Relaxed structures from a DFT study of Ca on As's site in As2Se3 (C2/m)

They can include metastable forms and reference structures, such as a clean host or a free molecule. Learned potentials proposed many of the starting structures, and made any amorphous part.

A periodic cell (As19CaSe30, charge -1), relaxed in r2SCAN+rVV10 with forces of up to 0.12 eV/Å left:
50
Lattice="-0.8078 0 9.4708 6.8407 -9.333 0.0162 6.8407 9.333 0.0162" pbc="T T T"
Se 5.076 -5.531 0.317
Se 11.969 0.002 0.347
Se 5.075 5.54 0.317
Se 4.983 -1.842 0.358
Se 4.983 1.851 0.357
As 9.538 -3.8 1.256
As 9.683 0.003 1.339
As 9.539 3.808 1.258
As 2.602 -1.77 1.512
As 2.601 1.777 1.51
Se 7.101 -3.623 2.635
Se 7.101 3.63 2.635
Se 6.989 -7.32 2.689
Se 7.167 0.003 2.676
Se 6.989 7.327 2.691
Se 3.39 0.004 3.117
Se 3.377 -3.725 3.209
Se 10.359 -1.871 3.249
Se 3.377 3.732 3.206
Se 10.358 1.876 3.252
As 7.909 -5.549 4.011
As 7.909 5.556 4.013
As 8.094 -1.845 4.052
As 8.092 1.85 4.053
Ca 0.967 0.005 4.692
As 11.45 0.003 5.255
As 4.877 -5.565 5.374
As 4.82 -1.856 5.411
As 4.82 1.862 5.411
As 4.879 5.571 5.374
Se 9.513 -3.7 6.303
Se 2.562 -1.912 6.275
Se 2.563 1.92 6.275
Se 9.511 3.707 6.305
Se 9.36 0.004 6.372
Se 5.859 -7.511 6.602
Se 5.858 7.517 6.604
Se 5.841 -3.659 6.734
Se 5.783 0.003 6.742
Se 5.841 3.666 6.735
As 3.356 -3.711 8.232
As 10.255 -1.89 8.191
As 10.256 1.895 8.192
As 3.357 3.715 8.233
As 3.291 0.001 8.317
Se 7.875 -5.526 9.146
Se 7.874 5.53 9.146
Se 7.969 -1.832 9.158
Se 0.954 0.001 9.23
Se 7.97 1.838 9.157

A periodic cell (As19CaSe30, charge +1), relaxed in r2SCAN+rVV10 with forces of up to 0.18 eV/Å left:
50
Lattice="-0.8078 0 9.4708 6.8407 -9.333 0.0162 6.8407 9.333 0.0162" pbc="T T T"
Se 5.111 -5.608 0.21
Se 5.147 -1.921 0.154
Se 11.904 0.014 0.338
Se 5.077 5.624 0.419
Se 4.916 1.785 0.487
As 2.84 -1.991 0.992
As 9.578 3.737 1.295
As 9.534 -3.808 1.369
As 9.562 -0.015 1.35
As 2.401 1.776 1.387
Se 7.072 -3.617 2.611
Se 6.846 -7.306 2.713
Se 7.097 0.023 2.679
Se 7.209 3.83 2.706
Se 7.588 7.868 2.913
Se 3.643 -3.727 3.132
Se 2.793 -0.217 3.181
Se 3.273 3.614 3.201
Se 10.264 -1.893 3.315
Se 10.309 1.866 3.26
As 7.811 -5.553 3.992
As 8.04 1.918 4.042
As 7.991 -1.828 4.074
As 8.342 5.649 4.172
As 4.817 -5.63 5.244
Ca 0.761 0.249 5.178
As 11.311 -0.074 5.28
As 4.852 -1.819 5.357
As 4.867 5.55 5.393
As 4.961 1.877 5.456
Se 2.605 -1.88 6.246
Se 9.435 3.723 6.199
Se 9.523 -3.79 6.384
Se 9.236 -0.057 6.38
Se 2.724 1.989 6.379
Se 5.822 -3.694 6.633
Se 5.768 7.486 6.644
Se 5.687 -7.438 6.688
Se 5.955 3.698 6.74
Se 5.863 0.004 6.775
As 3.446 -3.837 8.01
As 10.186 -1.927 8.239
As 3.428 0.098 8.22
As 10.206 1.809 8.249
As 3.436 3.748 8.335
Se 1.028 -0.071 9.02
Se 7.913 5.472 9.045
Se 7.909 -5.54 9.156
Se 7.897 -1.886 9.222
Se 7.871 1.83 9.265

A periodic cell (As19CaSe30, charge -1), relaxed in r2SCAN+rVV10 with forces of up to 0.13 eV/Å left:
50
Lattice="-0.8078 0 9.4708 6.8407 -9.333 0.0162 6.8407 9.333 0.0162" pbc="T T T"
Se 5.005 -5.658 0.318
Se 5.007 5.657 0.317
Se 11.828 0.001 0.354
Se 5.103 -2.015 0.468
Se 5.104 2.015 0.466
As 9.494 -3.74 1.319
As 2.729 -1.823 1.32
As 9.505 0 1.252
As 2.729 1.824 1.319
As 9.493 3.739 1.32
Se 7.056 -3.791 2.697
Se 7.004 -0.001 2.657
Se 7.054 3.791 2.696
Se 7.117 -7.464 2.837
Se 7.116 7.463 2.838
Se 3.452 -3.817 3.25
Se 10.205 -1.85 3.17
Se 3.502 -0.001 3.235
Se 10.203 1.848 3.168
Se 3.455 3.814 3.247
As 7.969 -1.868 4.024
As 7.966 1.866 4.023
As 8.086 -5.595 4.176
As 1.27 -0.001 4.166
As 8.083 5.593 4.177
As 4.773 -1.924 5.29
As 4.776 1.921 5.292
As 4.798 -5.602 5.406
As 11.698 0.001 5.431
As 4.798 5.6 5.404
Se 2.565 -1.943 6.207
Se 2.566 1.941 6.207
Se 9.437 -3.703 6.341
Se 9.448 -0.001 6.257
Se 9.437 3.703 6.343
Se 5.891 -0.003 6.493
Se 5.818 -3.735 6.712
Se 5.817 3.734 6.714
Se 5.791 -7.484 6.798
Se 5.791 7.484 6.794
Ca 3.524 -0.001 8.089
As 10.155 -1.868 8.16
As 10.156 1.867 8.158
As 3.411 -3.746 8.282
As 3.413 3.744 8.28
Se 7.821 -1.883 9.136
Se 7.821 1.878 9.137
Se 7.889 -5.655 9.178
Se 7.888 5.651 9.177
Se 0.942 -0.001 9.376

A periodic cell (As19CaSe30, charge +1), relaxed in r2SCAN+rVV10 with forces of up to 0.12 eV/Å left:
50
Lattice="-0.8078 0 9.4708 6.8407 -9.333 0.0162 6.8407 9.333 0.0162" pbc="T T T"
Se 5.067 -5.514 0.333
Se 5.07 5.516 0.336
Se 11.897 0 0.5
Se 5.051 -1.221 0.614
Se 5.052 1.216 0.614
As 2.564 -1.713 1.338
As 9.55 0.001 1.34
As 2.562 1.714 1.338
As 9.57 -3.785 1.377
As 9.567 3.78 1.376
Se 7.098 -3.658 2.625
Se 7.095 3.652 2.622
Se 6.972 -7.373 2.763
Se 6.973 7.371 2.764
Se 7.104 -0.003 2.858
Se 3.461 -3.772 3.13
Se 3.462 3.767 3.128
Se 3.179 -0.001 3.232
Se 10.315 -1.881 3.328
Se 10.315 1.875 3.324
As 8.069 -5.555 4.063
As 8.056 -1.891 4.112
As 0.962 -0.003 4.119
As 8.057 1.888 4.108
As 8.068 5.547 4.062
As 4.81 -1.938 5.232
As 4.82 1.932 5.239
As 4.931 -5.61 5.387
As 11.746 0 5.412
As 4.936 5.609 5.391
Se 2.497 -2.045 5.979
Se 2.507 2.043 5.986
Se 9.56 -0.001 6.401
Se 9.537 -3.753 6.457
Se 9.535 3.748 6.455
Se 5.698 -0.005 6.566
Se 5.934 -7.438 6.725
Se 5.857 -3.678 6.661
Se 5.86 3.675 6.67
Se 5.939 7.437 6.724
Ca 3.054 -0.005 7.777
As 3.298 -3.885 8.125
As 3.3 3.882 8.125
As 10.285 -1.813 8.295
As 10.284 1.806 8.292
Se 7.875 -5.528 9.141
Se 7.873 5.521 9.142
Se 7.967 -1.804 9.174
Se 7.963 1.8 9.176
Se 0.675 -0.002 9.361

A periodic cell (As19CaSe30, charge +1), relaxed in r2SCAN+rVV10 with forces of up to 0.13 eV/Å left:
50
Lattice="-0.8078 0 9.4708 6.8407 -9.333 0.0162 6.8407 9.333 0.0162" pbc="T T T"
Se 1.205 0.017 0.055
Se 5.014 -5.654 0.239
Se 5.016 5.701 0.243
Se 4.983 -1.979 0.515
Se 4.979 2.039 0.51
As 9.348 -3.591 1.134
As 9.175 0.03 1.082
As 9.345 3.649 1.123
As 2.603 2.039 1.541
As 2.605 -1.979 1.552
Se 7.264 0.033 2.641
Se 7.111 -3.655 2.772
Se 7.106 3.709 2.769
Se 7.081 -7.399 2.913
Se 7.084 7.447 2.912
Se 3.399 -3.721 3.208
Se 10.407 -1.872 3.245
Se 3.417 0.025 3.215
Se 3.396 3.772 3.202
Se 10.407 1.941 3.254
As 8.169 1.95 4.148
As 8.062 -5.524 4.248
As 8.185 -1.899 4.159
As 8.061 5.578 4.246
As 1.255 0.03 4.277
As 11.273 0.052 4.729
As 4.826 -5.437 5.331
As 4.83 5.494 5.33
As 4.728 -1.82 5.386
As 4.725 1.871 5.383
Se 9.405 0.025 6.149
Se 9.45 -3.671 6.245
Se 2.463 -1.917 6.201
Se 2.457 1.968 6.194
Se 9.451 3.729 6.264
Se 5.731 -7.323 6.612
Se 5.747 7.366 6.616
Se 5.739 -3.598 6.81
Se 5.669 0.028 6.752
Se 5.73 3.648 6.803
As 10.549 -1.856 7.932
As 10.52 1.915 7.924
Ca 3.103 0.028 8.181
As 3.432 -3.686 8.356
As 3.424 3.747 8.352
Se 7.639 -1.802 9.098
Se 7.633 1.864 9.09
Se 7.79 -5.506 9.249
Se 7.792 5.56 9.247
Se 11.742 0.022 9.415

A periodic cell (As39CaSe60, charge -1), relaxed in r2SCAN+rVV10:
100
Lattice="-13.6814 0 -0.0324 -6.0329 9.333 -9.487 -6.0329 -9.333 -9.487" pbc="T T T"
Se -13.872 0.002 -18.679
As -16.204 0.006 -17.7
Se -18.657 0.002 -16.272
Se -11.8 -1.862 -16.189
Se -11.802 1.863 -16.191
Se -15.418 -1.852 -15.827
Se -22.236 0.002 -15.85
Se -15.42 1.857 -15.828
As -17.648 -1.855 -14.894
As -17.651 1.859 -14.896
As -10.807 -3.751 -14.845
As -10.762 0.001 -14.805
As -10.81 3.751 -14.849
As -20.937 -1.916 -13.745
As -20.933 1.918 -13.744
As -14.098 -3.736 -13.621
As -14.025 0 -13.581
As -14.095 3.734 -13.618
Se -9.475 -1.93 -12.797
Se -9.469 1.931 -12.797
Se -9.496 -5.619 -12.683
Se -16.323 -3.709 -12.66
Se -16.279 0.001 -12.696
Se -16.32 3.708 -12.658
Se -9.494 5.617 -12.679
Se -19.827 0.001 -12.493
Se -13.094 -5.596 -12.252
Se -19.917 -3.739 -12.303
Se -19.913 3.739 -12.301
Se -13.059 -1.87 -12.22
Se -13.058 1.869 -12.22
Se -13.091 5.593 -12.249
Ca -8.554 -0.002 -10.898
As -8.738 -7.465 -10.816
As -15.555 -5.591 -10.808
As -15.544 -1.864 -10.807
As -15.543 1.859 -10.806
As -15.553 5.584 -10.807
As -8.739 7.461 -10.816
As -8.658 -3.732 -10.714
As -8.657 3.729 -10.713
Se -17.895 -1.863 -9.881
Se -17.893 1.863 -9.881
Se -11.068 -7.453 -9.809
Se -17.896 -5.602 -9.849
Se -11.03 -3.712 -9.805
Se -11.027 3.714 -9.805
Se -17.893 5.6 -9.849
Se -11.068 7.453 -9.807
Se -11.145 0.001 -9.652
Se -14.684 -7.465 -9.185
Se -7.837 -5.639 -9.182
Se -14.694 -3.731 -9.167
Se -14.692 3.729 -9.167
Se -7.836 5.64 -9.182
Se -14.682 7.465 -9.184
Se -14.713 -0.002 -9.133
Se -7.809 -2.019 -9.042
Se -7.807 2.015 -9.04
As -17.029 -7.454 -8.206
As -10.181 -5.584 -8.158
As -17.046 -3.712 -8.212
As -10.176 -1.82 -8.196
As -17.049 0.001 -8.22
As -10.177 1.823 -8.196
As -17.045 3.716 -8.212
As -10.179 5.593 -8.158
As -17.028 7.46 -8.206
Se -12.619 -5.598 -6.763
Se -12.616 5.602 -6.761
Se -5.807 -3.742 -6.74
Se -12.647 -1.878 -6.689
Se -5.842 -0.001 -6.731
Se -12.646 1.882 -6.687
Se -5.804 3.742 -6.738
Se -16.233 -5.562 -6.375
Se -16.268 -1.855 -6.361
Se -16.265 1.854 -6.36
Se -16.23 5.564 -6.373
Se -9.38 0.001 -6.298
Se -9.409 -3.766 -6.239
Se -9.407 3.766 -6.236
As -4.819 -1.866 -5.375
As -11.626 0.001 -5.366
As -4.814 1.866 -5.372
As -11.639 -3.74 -5.334
As -11.636 3.744 -5.331
As -14.912 -3.722 -4.14
As -8.073 -1.875 -4.134
As -14.919 -0.001 -4.14
As -8.075 1.872 -4.135
As -14.913 3.72 -4.141
Se -10.302 -1.875 -3.188
Se -3.482 -0.002 -3.201
Se -10.304 1.872 -3.188
Se -13.918 -1.857 -2.762
Se -7.072 -0.002 -2.76
Se -13.918 1.854 -2.762
As -9.519 -0.004 -1.318
Se -11.861 -0.001 -0.34

A periodic cell (As19CaSe30, charge +1), relaxed in HSE06:
50
Lattice="-0.8078 0 9.4708 6.8407 -9.333 0.0162 6.8407 9.333 0.0162" pbc="T T T"
Se 5.053 -5.533 0.327
Se 5.052 5.532 0.329
Se 11.877 0 0.475
Se 5.018 -1.207 0.62
Se 5.02 1.204 0.619
As 9.551 -0.001 1.339
As 9.577 -3.787 1.393
As 2.583 -1.701 1.364
As 2.582 1.701 1.361
As 9.575 3.784 1.39
Se 7.111 -3.671 2.627
Se 7.112 3.665 2.625
Se 7.002 -7.392 2.806
Se 7.108 -0.002 2.837
Se 7.002 7.391 2.807
Se 3.443 -3.788 3.146
Se 3.443 3.782 3.142
Se 3.174 0 3.231
Se 10.307 -1.882 3.319
Se 10.307 1.876 3.316
As 8.061 -5.555 4.072
As 8.056 -1.894 4.077
As 8.057 1.889 4.076
As 8.06 5.55 4.071
As 0.988 -0.003 4.173
As 4.81 -1.936 5.23
As 4.817 1.932 5.237
As 4.908 -5.619 5.376
As 11.74 -0.001 5.416
As 4.913 5.616 5.381
Se 2.513 -2.048 5.959
Se 2.52 2.047 5.962
Se 9.567 -0.002 6.397
Se 9.535 -3.755 6.456
Se 9.533 3.752 6.454
Se 5.857 -3.693 6.609
Se 5.668 -0.004 6.566
Se 5.86 3.69 6.617
Se 5.926 -7.441 6.688
Se 5.93 7.439 6.688
Ca 3.033 -0.003 7.774
As 3.299 -3.927 8.139
As 3.301 3.922 8.138
As 10.271 -1.799 8.293
As 10.269 1.792 8.29
Se 7.912 -5.516 9.157
Se 7.988 -1.794 9.179
Se 7.986 1.787 9.182
Se 7.91 5.51 9.157
Se 0.687 -0.003 9.412

A periodic cell (As19CaSe30, charge -1), relaxed in HSE06:
50
Lattice="-0.8078 0 9.4708 6.8407 -9.333 0.0162 6.8407 9.333 0.0162" pbc="T T T"
Se 4.979 -5.654 0.304
Se 11.796 0 0.342
Se 4.98 5.653 0.303
Se 5.073 -2.027 0.452
Se 5.074 2.028 0.45
As 9.513 -3.72 1.346
As 2.739 -1.833 1.336
As 9.515 0.001 1.258
As 2.738 1.835 1.335
As 9.512 3.721 1.345
Se 7.074 -3.763 2.706
Se 7.016 -0.001 2.674
Se 7.072 3.762 2.706
Se 7.137 -7.455 2.856
Se 7.136 7.454 2.857
Se 10.216 -1.837 3.171
Se 3.508 -0.001 3.231
Se 10.215 1.835 3.169
Se 3.452 -3.834 3.257
Se 3.453 3.831 3.254
As 7.987 -1.857 4.017
As 7.986 1.855 4.016
As 8.09 -5.58 4.17
As 1.29 -0.001 4.16
As 8.088 5.577 4.171
As 4.778 -1.933 5.263
As 4.78 1.931 5.265
As 4.784 -5.612 5.409
As 4.785 5.611 5.409
As 11.684 -0.001 5.454
Se 2.578 -1.947 6.179
Se 2.579 1.946 6.18
Se 9.427 -3.689 6.338
Se 9.442 -0.001 6.271
Se 9.427 3.689 6.34
Se 5.845 -0.002 6.468
Se 5.792 -3.742 6.685
Se 5.792 3.739 6.688
Se 5.782 -7.481 6.781
Se 5.783 7.479 6.78
Ca 3.484 -0.001 8.06
As 10.141 -1.866 8.156
As 10.142 1.864 8.155
As 3.398 -3.749 8.285
As 3.399 3.747 8.283
Se 7.914 -5.645 9.214
Se 7.852 -1.883 9.154
Se 7.851 1.88 9.154
Se 7.914 5.642 9.213
Se 0.971 -0.002 9.407

A periodic cell (As19CaSe30, net moment 1 μB), relaxed in HSE06:
50
Lattice="-0.8078 0 9.4708 6.8407 -9.333 0.0162 6.8407 9.333 0.0162" pbc="T T T"
Se 4.978 -5.662 0.288
Se 4.965 5.659 0.303
Se 5.066 -2.033 0.435
Se 11.787 -0.002 0.35
Se 5.072 2.021 0.448
As 9.496 -0.004 1.245
As 9.51 -3.726 1.331
As 2.742 -1.849 1.348
As 2.728 1.838 1.343
As 9.51 3.714 1.327
Se 6.97 -0.003 2.637
Se 7.044 -3.767 2.682
Se 7.058 3.769 2.685
Se 7.121 -7.451 2.842
Se 7.14 7.442 2.846
Se 10.172 -1.849 3.138
Se 3.45 -3.837 3.248
Se 3.487 0 3.216
Se 10.176 1.837 3.151
Se 3.433 3.852 3.219
As 7.937 -1.857 3.976
As 7.934 1.848 3.981
As 8.075 -5.568 4.142
As 1.266 0 4.145
As 8.086 5.566 4.16
As 4.802 -1.935 5.294
As 4.83 1.936 5.302
As 4.818 -5.616 5.436
As 4.823 5.617 5.439
As 11.734 -0.003 5.471
Se 2.593 -1.944 6.187
Se 9.481 -0.011 6.245
Se 2.611 1.959 6.175
Se 9.455 -3.682 6.338
Se 9.452 3.671 6.331
Se 5.87 -0.001 6.498
Se 5.793 -3.742 6.729
Se 5.806 3.748 6.733
Se 5.814 -7.484 6.802
Se 5.814 7.472 6.802
As 10.139 -1.861 8.141
Ca 3.462 0.004 8.069
As 10.154 1.857 8.151
As 3.381 -3.752 8.269
As 3.382 3.74 8.283
Se 7.853 -1.876 9.123
Se 7.852 1.901 9.146
Se 7.899 -5.662 9.203
Se 7.902 5.654 9.216
Se 0.958 -0.019 9.431

A periodic cell (As19CaSe30, charge +1), relaxed in DD-RSH-CAM:
50
Lattice="-0.8078 0 9.4708 6.8407 -9.333 0.0162 6.8407 9.333 0.0162" pbc="T T T"
Se 5.056 -5.53 0.317
Se 5.059 5.53 0.322
Se 11.9 0 0.475
Se 5.022 -1.203 0.628
Se 5.023 1.197 0.628
As 9.571 0 1.34
As 9.575 -3.784 1.386
As 2.578 -1.706 1.379
As 2.576 1.707 1.377
As 9.572 3.778 1.384
Se 7.121 -3.664 2.625
Se 7.119 3.659 2.622
Se 7.001 -7.386 2.787
Se 7.12 -0.002 2.832
Se 7.002 7.384 2.788
Se 3.45 -3.784 3.145
Se 3.451 3.779 3.141
Se 3.192 0 3.246
Se 10.32 -1.888 3.326
Se 10.321 1.881 3.323
As 8.064 -5.557 4.072
As 8.06 -1.895 4.1
As 8.061 1.892 4.096
As 8.062 5.55 4.072
As 0.993 -0.004 4.159
As 4.799 -1.938 5.218
As 4.807 1.934 5.226
As 4.904 -5.614 5.368
As 11.736 -0.001 5.408
As 4.91 5.612 5.372
Se 2.495 -2.056 5.958
Se 2.503 2.056 5.963
Se 9.559 -0.001 6.399
Se 9.526 3.754 6.449
Se 9.529 -3.757 6.451
Se 5.845 -3.685 6.624
Se 5.653 -0.004 6.569
Se 5.849 3.682 6.633
Se 5.912 -7.434 6.696
Se 5.917 7.433 6.695
Ca 3.043 -0.003 7.771
As 3.3 -3.913 8.121
As 3.302 3.909 8.121
As 10.283 -1.809 8.289
As 10.282 1.802 8.286
Se 7.902 -5.527 9.165
Se 7.987 -1.8 9.182
Se 7.985 1.795 9.184
Se 7.901 5.52 9.165
Se 0.684 -0.002 9.414

A periodic cell (As19CaSe30, charge -1), relaxed in DD-RSH-CAM:
50
Lattice="-0.8078 0 9.4708 6.8407 -9.333 0.0162 6.8407 9.333 0.0162" pbc="T T T"
Se 4.986 -5.656 0.299
Se 11.8 0 0.339
Se 4.986 5.655 0.299
Se 5.083 -2.026 0.455
Se 5.084 2.027 0.453
As 9.507 -3.72 1.344
As 2.737 -1.837 1.342
As 9.509 0.001 1.264
As 2.737 1.838 1.341
As 9.506 3.72 1.343
Se 7.076 -3.766 2.703
Se 7.021 -0.001 2.671
Se 7.074 3.764 2.703
Se 7.143 -7.455 2.856
Se 7.141 7.453 2.857
Se 10.223 -1.839 3.177
Se 3.518 -0.001 3.236
Se 10.222 1.837 3.175
Se 3.461 -3.831 3.26
Se 3.462 3.828 3.258
As 7.989 -1.858 4.025
As 7.988 1.856 4.023
As 8.094 -5.581 4.182
As 1.294 -0.001 4.173
As 8.093 5.579 4.182
As 4.771 -1.93 5.252
As 4.774 1.928 5.254
As 4.779 -5.607 5.398
As 11.682 -0.001 5.443
As 4.78 5.607 5.398
Se 2.566 -1.941 6.178
Se 2.568 1.941 6.178
Se 9.419 -3.694 6.335
Se 9.435 -0.001 6.264
Se 9.419 3.693 6.337
Se 5.843 -0.002 6.465
Se 5.787 -3.738 6.687
Se 5.786 3.736 6.69
Se 5.776 -7.479 6.78
Se 5.777 7.478 6.778
Ca 3.484 -0.001 8.069
As 10.146 -1.865 8.154
As 10.147 1.862 8.153
As 3.404 -3.748 8.28
As 3.405 3.746 8.278
Se 7.91 -5.647 9.215
Se 7.845 -1.882 9.157
Se 7.845 1.878 9.157
Se 7.91 5.644 9.213
Se 0.968 -0.002 9.409

A periodic cell (As19CaSe30, net moment 1 μB), relaxed in DD-RSH-CAM:
50
Lattice="-0.8078 0 9.4708 6.8407 -9.333 0.0162 6.8407 9.333 0.0162" pbc="T T T"
Se 4.984 -5.665 0.282
Se 11.793 -0.002 0.346
Se 4.972 5.662 0.297
Se 5.077 -2.035 0.436
Se 5.082 2.024 0.448
As 9.503 -3.726 1.332
As 9.49 -0.003 1.251
As 2.728 1.843 1.349
As 9.504 3.714 1.329
As 2.739 -1.851 1.353
Se 6.975 -0.003 2.63
Se 7.048 -3.772 2.675
Se 7.062 3.772 2.68
Se 7.13 -7.449 2.841
Se 7.147 7.441 2.845
Se 10.179 -1.849 3.147
Se 3.5 0.002 3.224
Se 10.185 1.836 3.16
Se 3.447 3.844 3.226
Se 3.463 -3.833 3.252
As 7.936 -1.859 3.982
As 7.936 1.851 3.986
As 8.082 -5.57 4.155
As 1.272 0 4.158
As 8.093 5.567 4.172
As 4.793 -1.931 5.281
As 4.821 1.932 5.292
As 4.809 -5.612 5.422
As 4.816 5.613 5.426
As 11.733 -0.003 5.46
Se 2.579 -1.942 6.184
Se 9.472 -0.011 6.237
Se 2.596 1.955 6.175
Se 9.445 -3.686 6.336
Se 9.441 3.675 6.329
Se 5.867 -0.001 6.494
Se 5.786 -3.741 6.729
Se 5.798 3.747 6.736
Se 5.806 -7.482 6.803
Se 5.808 7.47 6.803
As 10.146 -1.857 8.14
Ca 3.465 0.003 8.074
As 10.159 1.852 8.148
As 3.387 -3.753 8.263
As 3.389 3.742 8.275
Se 7.847 -1.878 9.129
Se 7.845 1.899 9.148
Se 7.895 -5.659 9.206
Se 7.897 5.651 9.219
Se 0.954 -0.016 9.433
